Computed values

Crystal	Symmetry	System	Functional	Remark	Result	measured
VTa2Nb2	P-1, No. 2	-	HSE06	doubtful: this method may have relaxed the cell to another structure than the given one	electronic density of states near the Fermi level (within about 0.4 eV) 0.996 states/eV per atom	-
BaPbHf2O6	Imm2	-	r2SCAN+rVV10	-	volume 14.3 A^3/atom	-
CaSc2ZrO6	R3	-	rev-vdW-DF2	-	theoretical E_g 4.34 eV	-
ordered Mg0.6Zn0.4Se	I-4m2, No. 119	+3% uniaxial deformation along [110]	TM	-	volume 24.6 A^3/atom	-
K3Ta2BiO9	P-3m1, No. 164	(0001) plane strained biaxially by +0.75%	HSE06	-	theoretical minimum direct band gap 3.344 eV; elastic strain energy 1.550 meV per atom; direction-averaged in-plane stress σ_ip (positive for tension) 2.508 GPa	-
ordered Cd0.25Zn0.75Te	P-4m2, No. 115	(001) plane strained biaxially by +1.6%	PBEsol+U	-	theoretical minimum direct band gap 1.155 eV	-
Ba4Cd	P-1, No. 2	-	HISS	-	electronic density of states near the Fermi level (within about 0.4 eV) 1.103 states/eV per atom	-
PtTiTe3S	P3m1, No. 156	in the PtPdTe3S lattice	r2SCAN+D3(BJ)	-	net magnetization 0.06 Bohr magnetons per atom	-
Sc2HfN	Immm, No. 71	(001) plane strained biaxially by -2.4%	r2SCAN+SOC	-	electronic density of states near the Fermi level (within about 0.2 eV) 0.739 states/eV per atom; avg. Fermi velocity v_F 2.907 10⁵ m/s	-
Na2Ta2SeS3	P3m1, No. 156	-	SCAN+rVV10	-	formation enthalpy -1.29 eV atom⁻¹	-
BaMgPdCd	R3m, No. 160	-	PBEsol	-	frequency of the lowest Γ-point optical mode (negative values denote imaginary frequencies) 62.38 1/cm	-
Ca2N2H	C2/c, No. 15	-	BEEF-vdW	-	electronic density of states near the Fermi level (within about 0.4 eV) 0.384 states/eV per atom	-
MgCdSi2As4	I-4, No. 82	+2.4% uniaxial deformation along [110]	PBEsol	doubtful	low-frequency dielectric constant 14.3	-
Ge2BiSbSe5	Cm	-0.5% uniaxial strain along [100]	evGW@r2SCAN	-	theoretical minimum direct band gap 0.466 eV	-
Ta4W2Ti3	P-3m1	-	HSE03	-	electronic density of states near the Fermi level (within about 0.2 eV) 1.197 states/eV per atom	-
K2SrSnS4	I-42m	-4.5% biaxial strain in the (001) plane, other dimensions held	HLE16	-	theoretical E_g 2.98 eV	-
MgBeZn4Se2Te4	Cm, No. 8	-	PBEsol	-	low-frequency dielectric constant 10.4	-
delafossite AgInO2	R-3m	-1% uniaxial strain along [11-20]	MACE-MPA-0 (machine-learned potential)	-	elastic strain energy 0.527 meV per atom; axial stress under uniaxial loading (tensile positive) -1.092 GPa	-
K2AsF5	I4mm, No. 107	-	HSE06	-	frequency of the lowest Γ-point optical mode (negative values denote imaginary frequencies) 44.38 1/cm	-
Fe3Ge	Pm-3n, No. 223	-	r2SCAN	-	net magnetization 2.00 Bohr magnetons per atom	Fe3Ge (P63/mmc): net moment = 1.64 μB/atom (give or take 0.09, at 5 K, by vibrating-sample magnetometry, on a polycrystal)
Sc2N	P6_3mc, No. 186	-	PET-OMAD-S (machine-learned potential)	-	frequency of the lowest Γ-point optical mode (negative values denote imaginary frequencies) -43.51 1/cm	-
ScNi2Zn	Immm	-	HSE06	-	volume 13.6 A^3/atom	-
CoNi2Si3P6	C2, No. 5	-	r2SCAN	-	volume 16.6 A^3/atom	-
nickel disilicide (NiSi2)	Fm-3m, No. 225	+2% uniaxial deformation along [110]	LDA	-	electronic density of states near the Fermi level (within about 0.2 eV) 0.296 states/eV per atom; avg. Fermi velocity v_F 6.700 10⁵ m/s	-
Ca2AuBi	Fm-3m	-2.25% biaxial strain in the (001) plane, other dimensions held	PET-OMat-S (machine-learned potential)	without LO-TO splitting	highest optical phonon frequency at Γ 179 1/cm	-
GaAl2As3	P3m1, No. 156	-	r2SCAN	-	mass density 4.222 g/cm3; mean nearest-neighbour distance 2.456 angstrom; a-axis length 4.013 angstrom; cell length c 9.825 angstrom; mean bond length between the Ga site and its 4 nearest neighbours 2.459 angstrom	-
SrMgAuGa	R3m, No. 160	-	LDA	doubtful	avg. Fermi velocity v_F 4.708 10⁵ m/s	-
Cs2MgGeCl6	Fm-3m, No. 225	in the Cs2CdGeCl6 lattice	PET-MAD-S 1.6 (machine-learned potential)	-	frequency of the lowest Γ-point optical mode (negative values denote imaginary frequencies) 37.18 1/cm	-
H4NF	P-43m, No. 215	shear strain of +3% between the [110] and [001] directions	SCAN0	-	theoretical E_g 10.15 eV	-
TiNi5	Cmmm, No. 65	-	SCAN	doubtful: it includes the strain energy of another functional's geometry	formation enthalpy -0.27 eV atom⁻¹	-
Cd2Zn5Se7	R3m, No. 160	-	PBEsol	-	formation enthalpy -0.62 eV atom⁻¹	-
Sc2GaAlN4	I-4, No. 82	-	HSE06	-	theoretical E_g 3.98 eV	-